Simulation summary

1. InSn (space group #67): rev-vdW-DF2 ΔHf 0.02 eV atom⁻¹
2. Mn2PtNi5 (space group #123): AM05 ΔHf -0.13 eV atom⁻¹
3. WMoO4 (space group #8): DFT-LDA directionally averaged hole effective mass (harmonic mean) 0.462 m0
4. Sc4HfGeSi2O14 (space group Cm): r2SCAN meta-GGA average distance from the Sc site to its 6 nearest neighbors 2.150 angstrom
5. ZrS2 (space group #164), -0.5% biaxial strain parallel to (0001): B3LYP computed direct band gap 2.619 eV
6. HfSiC2 (space group #156), +1.5% shear, axes [1-100] and [0001]: DFT (PBE) average nearest-neighbor distance 1.991 angstrom, minimum distance from Hf to its nearest neighbors 2.095 angstrom, longest Hf bond length in the first coordination shell 2.233 angstrom
7. Sr2CdFeO4 (space group #139): BLYP largest on-site spin moment 2.563 μB
8. HfZrSiO6 (space group P3m1), on the lattice of HfZrTiO6: PBEsol+U computed direct band gap 2.386 eV
9. NiSnO2Cl2, sheet: DFT-LDA largest on-site spin moment 1.462 μB
10. ScGaO3 (space group #8), -0.8% biaxial strain parallel to (010): CHGNet 0.3.0 (machine-learned potential) energy relative to the unstrained structure 1.060 meV per atom, average in-plane stress (tensile positive) -1.844 GPa
11. AuI (space group P42/ncm), +4.5% biaxial strain in the (001) plane, other dimensions held: PBE0 computed direct band gap 3.350 eV
12. TiO2 (space group P6222): DFT (PBE) electron effective mass m* 1.20 m0; vs measured: TiO2 (anatase, I41/amd): electron mass = 1 m_e (single crystal)
13. hexagonal VB2: DFT (PBE) (remark: without LO-TO splitting) ω_max(Γ) 922 cm⁻¹
14. PbTiO2Se (space group Pmm2): SevenNet-0 (machine-learned potential) (remark: without LO-TO splitting) ω_max(Γ) 813 cm⁻¹
15. AlB3As4 (space group #44): PBE+D3(BJ) mean atomic volume 19.1 A^3/atom
16. Y3AlN4 (space group #156): DFT-LDA (remark: doubtful: it includes the strain energy of another functional's geometry) ΔHf -1.72 eV atom⁻¹
17. BaSrRuTiO6 (space group I-4m2): DFT (PBE) net magnetic moment μ 0.20 μB per atom
18. VSe2, free-standing 2D crystal: HSE06 hybrid DFT ionization potential (IP) 6.20 eV
19. HfZr2TiN4 (space group P2/m), +1.2% biaxial strain in the (001) plane: r2SCAN meta-GGA DOS within ~0.2 eV of EF 0.381 states/eV per atom, energy relative to the unstrained structure 4.470 meV per atom, average in-plane stress (tensile positive) 5.391 GPa
20. LaIr3Si2 (space group #191): LDA (VWN) DOS within ~0.2 eV of EF 0.318 states/eV per atom
21. Mo4SSe7 (space group #6), uniaxial [100] strain of -1%: PBE0@PBE computed bandgap 2.01 eV
22. VCo2Ge (space group #225), pressure: 4 GPa: DFT (PBEsol) DOS within ~0.2 eV of EF 1.241 states/eV per atom, mean Fermi velocity ⟨vF⟩ 1.641 10⁵ m/s, degree of spin polarisation around EF 15.16 %, largest on-site spin moment 0.948 μB
23. TaC (space group #156), pressure: 6 GPa: PET-MAD-S 1.6 (machine-learned potential) mean atomic volume 13.6 A^3/atom; vs measured: TaC (Fm-3m) at ambient pressure: volume = 11.04 Å³/atom (diffraction)
24. Au2In2Bi (space group #156): r2SCAN meta-GGA mean atomic volume 24.9 A^3/atom
25. LiFe2Ni3O8 (space group R3m): PBE+U mean atomic volume 10.3 A^3/atom
26. Mg3GaP (space group #221): DFT (PBEsol) mean atomic volume 22.7 A^3/atom
27. ScTaSbP (space group #187), ordered P-6m2 structure with 5% unlike-atom pairs: DFT (PBE) DOS within ~0.4 eV of EF 0.448 states/eV per atom
28. InGaNSb (space group #156): DFT-LDA ΔHf -0.10 eV atom⁻¹
29. SnSi5Ge6 (space group #156), +1.5% biaxial strain parallel to (0001): DFT (PBEsol) energy relative to the unstrained structure 5.179 meV per atom, average in-plane stress (tensile positive) 2.429 GPa
30. K3P (space group #194), +1.8% shear, axes [1-100] and [0001]: DFT-LDA (remark: doubtful) directionally averaged hole effective mass (harmonic mean) 1.508 m0
31. HfSn2S5Se (space group #156): r2SCAN meta-GGA computed direct band gap 1.605 eV
32. Sn2Ge5Si5 (space group #156): PET-OMat-S (machine-learned potential) elastic stiffness c44 37.63 GPa, polycrystalline Poisson's ratio ν (Hill average) 0.219, HV (empirical estimate) 6.347 GPa, polycrystalline longitudinal sound velocity 5.250 km/s, polycrystalline transverse sound velocity 3.151 km/s, Debye temperature (elastic) 358.7 K